{"formula": "claudetite (arsenic trioxide)", "xc": "MS2", "enthalpy of formation [eV/atom]": -1.3, "measured": "formation enthalpy = -654.8 kJ/mol (claudetite (monoclinic))"}
{"formula": "Mn3O8Ta2", "sg": "I41/a, No. 88", "xc": "vdW-DF-cx", "enthalpy of formation [eV/atom]": -2.2}
{"formula": "inverse perovskite lithium barium fluoride", "xc": "revPBE", "enthalpy of formation [eV/atom]": -3.4}
{"formula": "B2 TiCo", "sg": "Pm-3m", "xc": "HSE06+D3", "enthalpy of formation [eV/atom]": -0.5, "measured": "formation enthalpy = -82.6 kJ/mol, or -0.428 eV/atom (298 K, direct synthesis calorimetry)"}
{"formula": "BiGeRbS4", "sg": "P21/c, No. 14", "xc": "optB88-vdW", "enthalpy of formation [eV/atom]": -0.7}
{"formula": "BaNd2O5Zn", "sg": "I4/mcm, No. 140", "xc": "r2SCAN0", "enthalpy of formation [eV/atom]": -3.1}
{"formula": "half-Heusler CoHfSb", "sg": "F-43m, No. 216", "xc": "DFT-r2SCAN", "enthalpy of formation [eV/atom]": -0.7}
{"formula": "CeCu2Si2", "sg": "I4/mmm, No. 139", "xc": "rVV10", "enthalpy of formation [eV/atom]": -0.5}
{"formula": "monoclinic gallium(III) sulfide", "sg": "Cc, No. 9", "xc": "r2SCANh", "enthalpy of formation [eV/atom]": -0.8, "measured": "formation enthalpy = -516 kJ/mol (298 K, thermochemical tables)"}
{"formula": "goslarite (ZnSO4·7H2O)", "xc": "DFT (LDA)", "enthalpy of formation [eV/atom]": -1.4, "measured": "formation enthalpy = -735.6 kcal/mol for ZnSO4(H2O)7 (goslarite, 298 K)"}
{"formula": "cubic strontium chloride", "xc": "PET-OMat (a learned potential that was trained on PBE), at its own relaxed structure and not DFT's", "enthalpy of formation [eV/atom]": -2.5, "measured": "formation enthalpy = -828.4 kJ/mol (298 K)"}
{"formula": "LaP12Ru4", "sg": "Im-3, No. 204", "xc": "DFT-r2SCAN", "enthalpy of formation [eV/atom]": -0.8}